VRu4Ge3 [I4/mmm], (100) surface, 10.6 Å film; DFT-r2SCAN; magnetic moment per atom 0.00 Bohr magnetons per atom
Ti4RuAg [P4/mmm]; DFT-PBEsol; bulk elastic modulus 147 GPa
MgSc2SnO6 [P-3m1], (10-10) surface, 11.6 Å film; DFT-HSE06; mean nearest-neighbour (NN) spacing 1.980 angstrom; distance between the top and bottom atomic planes of the slab 10.44 angstrom; shortest interatomic distance 1.822 angstrom
tetragonal CaScSb [I4/mmm], (100) surface plane, 6.7 Å film; vdW-DF-cx; work function Φ 2.62 eV
Hf2TaSSe5, neutral Va_Se (site 1 of 5) in a sheet, 27-atom cell; DFT-HSE06 (remark: doubtful); density of states N(E) averaged over approximately EF ± 0.4 eV 0.239 states/eV per atom
monoclinic ScOF [P21/c], (010) surface, 7.7 Å film; DFT-r2SCAN; VBM depth below vacuum 3.98 eV
hexagonal InVSe2 [P-6m2]; DFT-PBEsol; calculated VBM–CBM gap 0.00 eV
orthorhombic Pb2SnS3 [Pmmn], (100) surface plane, 12.4 Å film; PET-MAD-S 1.6 (machine-learned potential); γ_surf 0.24 J/m²
hexagonal AsSeCl [P63mc]; HSE06+D3(BJ); calculated direct gap Eg,dir 1.758 eV; hole eff. mass (directional harmonic avg.) 0.803 m_0
tetragonal KLiTe [P4/nmm]; DFT-PBEsol; electron effective mass m* 0.24 m_0
cubic KTO [Pm-3m], As_Ta, 1 in 8; DFT-HSE06; calculated widest band gap in the vicinity of the Fermi level 3.167 eV; calculated energy gap between occupied and unoccupied states 3.167 eV [expt.: KTaO3 (Pm-3m): band gap 3.5 eV (n-type)]
AlAsO4 [Cmmm], (100) surface, 12.0 Å film; DFT (LDA); work function Φ 8.10 eV
SrSnO3 [Cmcm], Bi substituting for Sn, 1 in 6; PBEsol+D3(BJ) (remark: doubtful: it includes the strain energy of another functional's geometry); substitution energy E_sub 2.80 eV
scheelite-type scandium vanadate, Al_V, 1 in 8; DD-RSH-CAM; calculated widest band gap in the vicinity of the Fermi level 2.455 eV; calculated energy gap between occupied and unoccupied states 0.000 eV; net spin magnetisation per cell 2 μ_B; largest atomic spin magnetic moment 0.441 μ_B [expt.: undoped ScVO4 (I41/amd): optical gap 3.49 eV (77 K, lowest band of the luminescence excitation spectrum)]
orthorhombic Sr2CaP4 [Fdd2], (010) surface plane, 8.6 Å film; DFT (LDA); EA 2.44 eV
monoclinic In3Ga4P2As5 [Cm]; DFT-r2SCAN; hole eff. mass (directional harmonic avg.) 0.120 m_0; arithmetic mean of the Voigt and Reuss shear moduli 39.95 GPa; Young's modulus (Voigt–Reuss–Hill average) 100.3 GPa; Voigt-Reuss-Hill Poisson ratio ν_VRH 0.255; empirically predicted hardness HV 6.033 GPa; longitudinal sound speed in the polycrystalline material 4.848 km/s
HfRuSb [F-43m], (110) surface, 13.2 Å film; DFT-r2SCAN; γ_surf 1.54 J/m²
Y2FeAl6 [Fm-3m]; DFT-r2SCAN (remark: doubtful); elastic tensor component C44 17.42 GPa; Γ-point frequency of the computational cell's topmost phonon branch 357.4 cm-1; largest atomic spin magnetic moment 2.133 μ_B; orbital moment m_orb of the most strongly magnetic element 0.050 μ_B; Voigt-Reuss-Hill Poisson ratio ν_VRH 0.318; longitudinal sound speed in the polycrystalline material 5.797 km/s
SrGaBi [Pnma], (100) surface, 12.5 Å film; HISS+SOC; calculated VBM–CBM gap 0.00 eV
monoclinic Mo6MnTe6 [C2/m], neutral Mo_i, 26-atom cell; r2SCAN+rVV10 (remark: not the ground state; doubtful); largest host-atom relaxation distance 1.311 angstrom
orthorhombic trivanadium heptoxide [Pmmn], neutral Va_O (site 2 of 3), 40-atom cell, V-rich; r2SCAN+D3(BJ) (remark: doubtful: it includes the strain energy of another functional's geometry); formation energy -1.14 eV
orthorhombic Zn6S5Se [C222]; DSH; calculated widest band gap in the vicinity of the Fermi level 3.755 eV; calculated energy gap between occupied and unoccupied states 3.755 eV
monoclinic tungsten diarsenide [C2/m], N_As (6-fold site), 1 in 24; DFT-r2SCAN; substitution energy E_sub 1.34 eV
monoclinic ordered In0.4Al0.6P [C2]; DFT-PBEsol; shortest interatomic distance 2.363 angstrom